Computed values

| formula | space group | case | theory | remark | result | experiment |
|---|---|---|---|---|---|---|
| Ti2GeSi3 | Aem2 | on the lattice of W2GeSi3 | DFT (PBE) | - | DOS near EF (about ±0.4 eV) 0.780 states/eV per atom | - |
| ordered Si0.5Sn0.5 | Cm | +2% (010) biaxial strain | DFT (PBE) | - | V/N 29 Å^3/atom | - |
| L12 PtNi3 | - | - | WC | - | DOS near EF (about ±0.2 eV) 1.587 states/eV per atom; average Fermi velocity 2.613 10⁵ m/s; spin polarization near EF -64.86 %; largest local spin magnetic moment μ_spin 0.691 μB | - |
| ordered Ge1.5Si1.5N4 | C2 | ε_[100] = +1.2%, uniaxial | DFT (PBE) | - | a-axis length 9.544 angstrom; lattice constant b 6.642 angstrom; lattice constant c 6.661 angstrom; mass density 4.586 g/cc; mean NN distance 1.776 angstrom; shortest Ge nearest-neighbour distance 1.848 angstrom | - |
| AlGaO3 | R3c | - | DFT (PBEsol) | without LO-TO splitting | highest optical phonon frequency at Γ 702 cm^-1 | - |
| ordered Ta0.5Nb0.5Ru | P4mm | +3% (110) biaxial strain | r2SCAN meta-GGA | - | DOS near EF (about ±0.4 eV) 0.747 states/eV per atom; energy relative to the unstrained structure 26.45 meV atom⁻¹; average in-plane normal stress (+ tensile, − compressive) 8.369 GPa | - |
| Zn2Sb | P4/nmm | - | DFT (PBE) | - | DOS near EF (about ±0.2 eV) 0.351 states/eV per atom | - |
| ordered In0.5Al1.5O3 | Cm | -0.5% (001) biaxial strain | DFT (PBE) | - | calculated band-gap energy 3.1 eV | - |
| Sc2O2Se | I4/mmm | - | DFT (PBE) | without LO-TO splitting | highest optical phonon frequency at Γ 583 cm^-1 | - |
| Al5BN6 | P3m1 | at 10 GPa | r2SCAN meta-GGA | - | volumetric strain -4.030 % | - |
| ordered Sn0.2Ge0.4Si0.4 | Cm | -3% (100) biaxial strain | DFT (PBEsol) | - | energy relative to the unstrained structure 21.74 meV atom⁻¹; average in-plane normal stress (+ tensile, − compressive) -4.901 GPa | - |
| In2GaP3 | P3m1 | - | r2SCAN+D4 | - | heat of formation -0.4 eV/atom | - |
| Ba2ZrSnO6 | Fm-3m | - | DFT (PBEsol) | - | calculated band-gap energy 4.2 eV | BaZr0.5Sn0.5O3 (alloy, Pm-3m): band gap 4.2 eV (UV-vis diffuse reflectance at room temperature) |
| ordered In0.75Al0.25S | I-42m | - | PET-OMat-S (machine-learned potential) | without LO-TO splitting | highest optical phonon frequency at Γ 417 cm^-1 | - |
| Ga4AsN3 | P-43m | - | r2SCAN+D3(BJ) | - | calculated band-gap energy 0.0 eV | - |
| Ge2HfTiO6 | I4mm | pressurized to 6 GPa | r2SCAN meta-GGA | - | calculated band-gap energy 1.8 eV | - |
| Ba2CuO2Br | R-3m | fixed Sr2CuO2Br cell | PBEsol+U | - | calculated Eg (direct) 2.857 eV | - |
| WTiSSe3 | P3m1 | +3% (0001) biaxial strain | GFN1-xTB (tight binding) | - | V/N 19 Å^3/atom | - |
| Mn2Fe2CoNi3 | P4mm | pressurized to 10 GPa | DFT (PBEsol) | - | V/N 10 Å^3/atom | - |
| MnFe4Ni11 | Cm | -1.2% biaxial strain in the (010) plane | MACE-MPA-0 (machine-learned potential) | - | V/N 11 Å^3/atom | - |
| YTe3 (yttrium tritelluride) | Cmcm | sheared by +1.5% between the [010] and [001] axes | PBE+D3(BJ) | - | DOS near EF (about ±0.2 eV) 0.237 states/eV per atom; energy relative to the unstrained structure 0.395 meV atom⁻¹; shear stress component 0.288 GPa | - |
| SnSTe | - | two-dimensional structure | DFT (PBE) | - | mean NN distance 2.590 angstrom; distance between the outermost atomic planes 4.215 angstrom; a-axis length 3.701 angstrom; lattice constant b 22.04 angstrom; mean bond length between the Sn site and its 6 nearest neighbours 2.948 angstrom | - |
| ZrSiO4 | R-3m | - | GLLB-SC | - | calculated band-gap energy 7.7 eV | ZrSiO4 (amorphous): band gap 6.0 eV |
| NaMgBO3 | C2/c | +0.5% uniaxial strain along [100] | DFT (PBE) | without LO-TO splitting | highest optical phonon frequency at Γ 1215 cm^-1 | - |